Mn4Nb2O9 [P-3c1] by HSEsol → average volume per atom 11 Å3/atom [lab value: volume = 11.74 Å³/atom (diffraction)]
CuNb₃O₈ [P2₁/c] by rVV10 → average volume per atom 12 Å3/atom [lab value: volume = 11.67 Å³/atom (diffraction)]
rutile manganese(II) fluoride by r2SCAN0 → average volume per atom 13 Å3/atom [lab value: volume = 13.11 Å³/atom (diffraction)]
HfAu2 [I4/mmm] by r2SCAN+D4 → average volume per atom 18 Å3/atom
α′-gallium(III) sulfide [Cc] by revTPSS → average volume per atom 22 Å3/atom [lab value: volume = 21.34 Å³/atom (294 K, diffraction)]
magnetite (iron(II,III) oxide) by r2SCAN+rVV10 → average volume per atom 10 Å3/atom [lab value: volume = 10.58 Å³/atom (diffraction)]
L12 Cu₃Au [Pm3̄m] by SCAN → average volume per atom 13 Å3/atom [lab value: volume = 13.08 Å³/atom (diffraction)]
calcite-type iron borate by PBE0 → average volume per atom 9 Å3/atom [lab value: volume = 8.95 Å³/atom (diffraction)]
alpha-molybdenum disilicide [I4/mmm] by DFT-r2SCAN → average volume per atom 13 Å3/atom [lab value: volume = 13.42 Å³/atom (diffraction)]
tetragonal scheelite bismuth vanadate by PBE+U → average volume per atom 13 Å3/atom [lab value: BiVO4 (Pbcn): volume = 13.46 Å³/atom (diffraction)]
bcc rubidium by r2SCAN+D3 → average volume per atom 92 Å3/atom [lab value: volume = 88.56 Å³/atom (90 K, diffraction)]
Hf3Si2 [P4/mbm] by DFT-PBE → average volume per atom 18 Å3/atom
tistarite (titanium(III) oxide) by DFT-r2SCAN → average volume per atom 10 Å3/atom [lab value: volume = 10.44 Å³/atom (diffraction)]
D022 TaAl3 [I4/mmm] by optB86b-vdW → average volume per atom 16 Å3/atom [lab value: volume = 15.75 Å³/atom (293 K, diffraction)]
AlB2-type CrB2 [P6/mmm] by revPBE+D3 → average volume per atom 7 Å3/atom [lab value: volume = 7.82 Å³/atom (diffraction)]
rock-salt MgS [Fm-3m] by optB88-vdW → average volume per atom 18 Å3/atom [lab value: volume = 17.61 Å³/atom (diffraction)]
cubic sodium sulfide by BLYP → average volume per atom 24 Å3/atom [lab value: volume = 23.39 Å³/atom (diffraction)]
α-strontium metasilicate by vdW-DF-cx → average volume per atom 15 Å3/atom [lab value: volume = 14.87 Å³/atom (293 K, diffraction)]
arsenic triiodide (AsI₃) [R3̄] by SCAN (remark: it relaxed far from the starting structure) → average volume per atom 39 Å3/atom [lab value: volume = 40.19 Å³/atom (diffraction)]
antifluorite lithium telluride by DFT-r2SCAN → average volume per atom 23 Å3/atom [lab value: volume = 22.93 Å³/atom (diffraction)]
La₅Si₃ [I4/mcm] by B3LYP → average volume per atom 29 Å3/atom [lab value: volume = 28.05 Å³/atom (diffraction)]
K4Nb2S11 [Pca21] by HSE06+D3 → average volume per atom 24 Å3/atom [lab value: volume = 25.87 Å³/atom (293 K, diffraction)]
Mn₃Ta₂O₈ [I4₁/a] by r2SCANh → average volume per atom 12 Å3/atom [lab value: volume = 11.81 Å³/atom (100 K, diffraction)]
Heusler Ru₂MnSi [Fm3̄m] by DFT-r2SCAN → average volume per atom 13 Å3/atom